Simulation summary

compound	space group	system	theory	remark	result	expt.
Cd₂MgO₂S₂Zn(110)	No. 38	film 3.5 angstroms in thickness	r²SCAN	doubtful: it includes the strain energy of another functional's geometry	specific surface energy 0.59 J/m²	-
Mo2SSe3	P3m1	neutral S vacancy, 24-atom cell, from the pure elements	PBEsol	doubtful: it includes the strain energy of another functional's geometry	formation enthalpy 3.37 eV	-
Mn3Ge	Pm-3m	Si substituting for Ge, 25% Si	revPBE	-	density of states within about 0.4 eV of the Fermi energy 1.038 states/eV per atom; spin polarization ratio near the Fermi energy 47.33 %; total spin moment ms of the cell 20.23 μ_B; maximum spin magnetic moment on a single atom 1.696 μ_B	-
TlAlPSb	P3m1	-	PBE	-	density of states within about 0.4 eV of the Fermi energy 0.256 states/eV per atom	-
MoS₂	-	neutral molybdenum vacancy defect (Vac_Mo) in a sheet, simulation box of 36 atoms	HSE06@PBE	-	electron affinity (EA) 5.27 eV	-
B27 SiTi	-	scandium replacing titanium (Sc_Ti), 12.5% Sc doping	PBE	-	density of states within about 0.4 eV of the Fermi energy 0.459 states/eV per atom	-
body-centered cubic Au(110)	-	film 11.5 angstroms in thickness	PBE	-	computed band gap Eg 0.00 eV	bulk Au (Fm-3m): band gap = 0 eV (a metal, no gap)
Cu2SnS3	Cc	(010) surface, 5.8 Å film	r²SCAN	doubtful: it includes the strain energy of another functional's geometry	specific surface energy 0.50 J/m²	-
Li4Ag2PbBi	R3m	(11-20) surface, 9.4 Å film	r²SCAN+SOC	doubtful: it includes the strain energy of another functional's geometry	specific surface energy 0.54 J/m²	-
InAl2GaO6	R3	-	PBE0@PBE	-	computed band gap Eg 5.23 eV	-
BrI₃Pb₂	No. 156	neutral lead vacancy defect (Vac_Pb) (next to 3 Br and 3 I), 24-atom cell, chemical potentials of the pure elements	PBE+D3	doubtful: it includes the strain energy of another functional's geometry	formation enthalpy 3.79 eV	-
α-quartz GeO₂(0001)	-	film 9.5 angstroms in thickness	WC	-	electron affinity (EA) 4.57 eV	-
WC-type NNb	No. 187	neutral oxygen at an interstitial site (Oᵢ), biaxial ε∥ = -0.5% on (0001), 36 atoms/cell	PBE	-	density of states within about 0.4 eV of the Fermi energy 0.102 states/eV per atom	-
CdS₃Zn₂(100)	No. 36	film 11.9 angstroms in thickness	PBE	-	specific surface energy 0.34 J/m²	-
CuTa₃(111)	No. 221	film 9.3 angstroms in thickness	r²SCAN	-	density of states within about 0.2 eV of the Fermi energy 1.129 states/eV per atom	-
CoF₄Na(010)	No. 65	film 14.2 angstroms in thickness	PBEsol	-	maximum spin magnetic moment on a single atom 2.940 μ_B	-
C₆GeSi₃Sn₂	No. 189	-	rVV10	-	crystallographic density Dx 3.769 g/cm^3; mean NN distance 1.886 Å; a 5.755 Å; unit-cell parameter c 7.164 Å; mean interatomic distance between germanium and its 3 nearest neighbouring atoms 1.793 Å; mean interatomic distance between tin and its 3 nearest neighbouring atoms 1.984 Å	-
GeSb	P63/mmc	-	r²SCAN	-	density of states within about 0.4 eV of the Fermi energy 0.439 states/eV per atom	-
rock-salt ScN	Fm-3m	-	SevenNet-0 (machine-learned potential)	-	G_VRH 100.2 GPa; isotropic Young's modulus in the Voigt–Reuss–Hill (VRH) scheme 253.3 GPa; elastic tensor component C11 297.8 GPa; elastic tensor component C12 119.1 GPa; elastic tensor component C44 108.2 GPa; Poisson's ratio (Voigt–Reuss–Hill average) 0.264	-
L10 GaMn(101)	-	film 6.5 angstroms in thickness	PBE	-	computed band gap Eg 0.00 eV	-
Cd₂Hg₂SeTe₃	No. 156	-	PBEsol	-	a 4.522 Å; unit-cell parameter c 14.82 Å	-
AlN₂Sc(10-10)	No. 166	film 4.4 angstroms in thickness	HSE06	-	electron affinity (EA) 2.86 eV	-
MoReW₂	No. 40	-	RPBE	-	volume per atom 16.1 Å³/atom	-
CdO₂Zn(010)	No. 26	film 12.1 angstroms in thickness	LDA	-	ionization potential 6.01 eV	-
Au3In	Pmmn	(100) surface, 7.1 Å film	r²SCAN	-	workfunction 4.75 eV	-
HfN₂Ta	No. 187	-	PBEsol	-	a 3.017 Å; unit-cell parameter c 5.507 Å	-
NaCl-type CHf	-	-	RPBE	doubtful: it includes the strain energy of another functional's geometry	enthalpy of formation -1.01 eV per atom	formation enthalpy = -208 kJ/mol (NaCl-type)
P₂SiZn	No. 160	oxygen replacing phosphorus (O_P) (next to 1 Si and 3 Zn), substitution level 1/14	PBE	doubtful: it includes the strain energy of another functional's geometry	ΔE_sub -2.64 eV	-
BaNa2S2	P-3m1	neutral Na vacancy, 30-atom cell, from the pure elements	PET-OMat-S (machine-learned potential)	-	formation enthalpy 2.03 eV	-
BiISe	No. 62	neutral bismuth vacancy defect (Vac_Bi), simulation box of 24 atoms	PBE+D3(BJ)	-	total spin moment ms of the cell 0.998 μ_B; maximum spin magnetic moment on a single atom 0.260 μ_B	-
Ba₂N(11-20)	No. 166	film 3.9 angstroms in thickness	PBEsol	-	workfunction 1.76 eV	-
hcp Pb(10-10)	-	film 9.0 angstroms in thickness	rev-vdW-DF2	-	workfunction 4.05 eV	Pb (Fm-3m): work function = 4.05 eV (photoelectric)